First-principles data

formula & symmetry & system & functional & remark & result & experiment \\
\hline
Ga1 Li1 S2 & I$\bar{4}$2d & - & GGA-PBEsol & - & elastic constant C33 64.49 GPa; elastic constant C44 33.81 GPa; Poisson's ratio (Hill average) 0.301; longitudinal speed of sound in a polycrystal 5.055 km/s; transverse speed of sound in a polycrystal 2.699 km/s; elastic Debye temperature 332.3 K & - \\
AuIn3As2Te2 & P-4m2 & at 4 GPa & GGA-PBEsol & - & volume 28 Å³ per atom & - \\
ordered Al$_{0.75}$In$_{0.25}$N & P$\bar{4}$3m & - & GGA-PBEsol & - & highest zone-centre vibration of the computed cell 674.5 cm⁻¹; energy of mixing from AlN and InN in the F-43m structure 48.87 meV/atom & - \\
BeCu2GeTe4 & I-42m & on the lattice of BeCu2SiTe4 & r²SCAN & - & lowest optical phonon at the zone centre (negative if imaginary) 61.52 cm⁻¹ & - \\
Ag2 Cl6 Zr1 & R$\bar{3}$ & +1% biaxial strain in the (0001) plane & rVV10 & - & volume 25 Å³ per atom & - \\
Hf1 N4 Ti2 Zr1 & Cmmm & - & optB88-vdW & doubtful: it includes the strain energy of another functional's geometry & energy of formation -2.0 eV per atom & - \\
K1 Ni2 Se2 & I4/mmm & at 4 GPa & HISS & doubtful: it relaxed to a cell whose proportions differ from the given one's by over 8% & theoretical band gap 0.0 eV & K1 Ni2 Se2 (I4/mmm) at ambient pressure: band gap = 0 eV (a metal, no gap) \\
Hf1 Pt2 & I4/mmm & - & BLYP & - & energy of formation -1.1 eV per atom & - \\
Mo1 N3 Y1 & Ama2 & +0.75% biaxial strain in the (010) plane & PET-OMat-S (machine-learned potential) & - & volume 15 Å³ per atom & - \\
Hf2 Nb5 & R$\bar{3}$m & - & r²SCAN & without LO-TO splitting & top optical phonon 189 cm⁻¹ & - \\
Al1 Cu1 Ni2 & Pmmm & - & GGA-PBEsol & - & volume 11 Å³ per atom & - \\
Se2 Sn1 Sr1 & R$\bar{3}$m & - & PET-OMAD-S (machine-learned potential) & doubtful & mean lattice thermal conductivity at 300 K 1.703 W/(m K); lattice thermal conductivity across the c axis at 300 K 1.623 W/(m K); lattice thermal conductivity along the c axis at 300 K 1.865 W/(m K); mean lattice thermal conductivity at 300 K with a single isotope of each element 1.714 W/(m K) & - \\
Co2 N1 & Pnnm & +2.4% biaxial strain in the (001) plane, other dimensions held & GGA-PBEsol & - & lowest optical phonon at the zone centre (negative if imaginary) 92.05 cm⁻¹ & - \\
Cd1 Mg1 Pb1 Se4 Zn1 & I$\bar{4}$ & +1% uniaxial strain along [110] & r2SCAN+SOC & - & theoretical band gap 1.3 eV & - \\
Al2 Mn3 Nb1 & P4/mmm & - & r²SCAN & without LO-TO splitting & top optical phonon 297 cm⁻¹ & - \\
Ca1 N1 Nb1 O2 & P4mm & - & GGA-PBEsol & - & hole mass (harmonic mean over directions) 0.615 m_e; shear modulus (Hill average) 46.17 GPa; Young's modulus (Hill average) 120.4 GPa; elastic constant C11 252.3 GPa; elastic constant C12 62.42 GPa & - \\
Ag1 Al1 & P2/m & - & HSE & - & volume 17 Å³ per atom & Ag1 Al1 (R-3m): volume = 17.18 Å³/atom (diffraction) \\
Ge1 Ni2 Y1 & R$\bar{3}$m & - & SevenNet-l3i5 (machine-learned potential) & - & volume 17 Å³ per atom & - \\
As1 Cl1 S1 & P2$_1$/m & - & LDA & - & theoretical smallest direct gap 1.141 eV & - \\
B6 V2 W1 & P6/mmm & - & GGA-PBEsol & - & resistivity at 300 K 18 μΩ cm & - \\
Au2 Hf1 & I4/mmm & - & LDA & - & energy of formation -0.6 eV per atom & - \\
Ba3 S1 Se2 & P$\bar{3}$m1 & - & LDA & - & hole mass (harmonic mean over directions) 0.500 m_e & - \\
Mg1 O3 Zr1 & R$\bar{3}$c & - & r²SCAN & - & density 4.507 g/cm³; mean distance to the nearest neighbour 1.981 Å; lattice constant a 5.404 Å; lattice constant c 14.30 Å; mean distance from the Mg site to its 3 nearest neighbours 1.951 Å & - \\
Ga1 Ru1 Sr2 & R3m & - & LDA & - & volume 31 Å³ per atom & - \\
Cl1 In1 & Cmcm & -0.75% biaxial strain in the (001) plane & r²SCAN & - & lattice constant a 4.264 Å; lattice constant b 12.27 Å; lattice constant c 4.477 Å; density 4.260 g/cm³; mean distance to the nearest neighbour 2.812 Å; shortest distance from Cl to its first shell of neighbours 2.812 Å & unstrained Cl1 In1 (α (red, orthorhombic), Cmcm): density = 4.07 g/cm³ \\
Cs2PoBrCl5 & I4mm & - & r²SCAN & - & mean electronic relative permittivity 3.107; long-wavelength refractive index (mean over directions) 1.763; birefringence (extraordinary less ordinary index) 0.037 & - \\
Hf2 S1 Sb1 & R3m & - & GGA-PBEsol & - & elastic Debye temperature 294.6 K & - \\
Bi1 Sb1 Zr2 & R3m & - & r2SCAN+SOC & - & density of states within about 0.2 eV of the Fermi level 0.291 states/eV per atom; mean Fermi velocity 2.810 10⁵ m/s & - \\
Cs1 Ga1 H1 Sb1 & P3m1 & - & GGA-PBEsol & - & elastic constant C13 14.36 GPa; elastic constant C33 33.67 GPa; elastic constant C44 16.66 GPa; Poisson's ratio (Hill average) 0.245; longitudinal speed of sound in a polycrystal 3.188 km/s; transverse speed of sound in a polycrystal 1.853 km/s & - \\
NaGeSb & P63mc & - & r²SCAN & - & energy of formation -0.3 eV per atom & - \\
Ag2 As1 O6 Ta1 & P$\bar{1}$ & - & HSE & - & theoretical band gap 3.2 eV & - \\
V2 W1 & Fd$\bar{3}$m & - & r2SCAN+rVV10 & - & volume 14 Å³ per atom & - \\